Simulation summary

formula & space group & case & observed & method & remark & result \\
\hline
ZrO2 & - & sheet & - & LDA & - & theoretical smallest direct gap 4.865 eV \\
Se4 Ti1 Zr1 & - & sheet, isotropic in-plane strain of +0.8% & - & PBE & - & mean distance to the nearest neighbour 2.611 Å; height between the outermost atoms 3.152 Å; shortest distance from Zr to its first shell of neighbours 2.689 Å; longest distance from Zr to its first shell of neighbours 2.691 Å \\
NiClI & R3m & at 2 GPa & - & PBE+D3(BJ) & - & magnetic moment 0.65 μB/atom \\
HfSiO4 & F-43m & -1.6% biaxial strain in the (001) plane & - & SevenNet-l3i5 (machine-learned potential) & - & energy relative to the unstrained cell 2.836 meV/atom; mean in-plane stress, positive in tension -1.207 GPa \\
Ce1 O4 Sn1 & #15 & - & - & PBEsol & - & formation energy -2.57 eV/atom \\
SiGe & P-6m2 & -1% uniaxial strain along [11-20] & - & GFN1-xTB (tight binding) & - & theoretical smallest direct gap 1.178 eV \\
Ruddlesden-Popper Ba2ZrO4 & I4/mmm & - & - & GW (G₀W₀@PBE) & - & theoretical band gap 4.64 eV \\
chromium sulfur bromide (CrSBr) & #59 & - & ordered moment 3.09 μB (orthorhombic FeOCl-type, for Cr, 1.8 K, neutron powder diffraction) & r2SCAN+rVV10 & - & largest spin moment on one atom 3.015 μB \\
Zr2N2O & I4/mmm & - & - & SevenNet-0 (machine-learned potential) & - & bulk modulus 132 GPa \\
Li6SbBi & R-3m & - & - & PET-OMAD-S+D3(BJ) (machine-learned potential) & - & formation energy -0.68 eV/atom \\
Hf1 Mn1 O6 Sr2 & #123 & - & - & PBE & not the ground state & lattice constant a 4.037 Å; lattice constant c 7.891 Å; density 6.515 g/cm³; mean distance to the nearest neighbour 2.113 Å; shortest distance from Hf to its first shell of neighbours 2.019 Å; longest distance from Hf to its first shell of neighbours 2.086 Å \\
Ba1 Co1 O1 S1 & #63 & ε_[010] = +2.25%, uniaxial & unstrained Ba1 Co1 O1 S1 (orthorhombic, BaZnSO type, Cmcm): ordered moment 2.75 μB (for Co, neutron powder diffraction) & WC & - & density of states within about 0.2 eV of the Fermi level 0.628 states/eV per atom; spin polarisation near the Fermi level -56.78 %; largest spin moment on one atom 2.280 μB \\